Simulation summary

Within PBE0, Hf3 O16 Ti2 Zr3 (C2) is found to have a calculated minimum direct band gap of 5.869 eV.
Within GW (G0W0 from PBE), CaF2 (Fm-3m) (+1% uniaxial strain along [001]) is found to have a calculated minimum direct band gap of 10.93 eV. Experimentally, unstrained CaF2 (fluorite, Fm-3m) has a smallest direct gap of 11.7 eV (single crystal, Γ15-Γ1 interband transition, above exciton peak, reflection spectra).
Within PBE0@PBE, LiGaSiO4 (C2/m) (at 12 GPa) is found to have a calculated minimum direct band gap of 6.906 eV.
Within WC, an isolated sheet of molybdenum diselenide is found to have a calculated minimum direct band gap of 1.578 eV.
Within PBE0, 3C-silicon carbide is found to have a calculated minimum direct band gap of 6.497 eV. As measured, it has a smallest direct gap of 6.0 eV (cubic, 300 K).
Within PBEsol, Ga2AlAs3 (Imm2) (+1% biaxial strain in the (001) plane) is found to have a calculated minimum direct band gap of 0.750 eV.
cadmium metastannate (R32) was studied in WC, where its calculated minimum direct band gap equals 0.595 eV. Measurements on CdSnO3 (Pnma) find an optical gap of 3.0 eV (at an unstated temperature).
Within PBE, HfSiO4 (P-3m1) (on the lattice of GeSiO4) (remark: doubtful) is found to have a calculated minimum direct band gap of 3.724 eV.
Within HSE06@PBE, Cs2HfS3 (P21/m) (-1.5% uniaxial strain along [001]) is found to have a calculated minimum direct band gap of 2.541 eV.
Al1 Ga1 In1 P3 (Imm2) was studied in PBE+D3(BJ), where its calculated minimum direct band gap equals 1.474 eV.
aluminum tantalate (C2/m) ((001) plane strained biaxially by +1.5%) was studied in HSE06@PBE, where its calculated minimum direct band gap equals 6.220 eV.
Al2 La1 O6 Y1 (Imm2) was studied in GW (G0W0 from PBE), where its calculated minimum direct band gap equals 6.075 eV.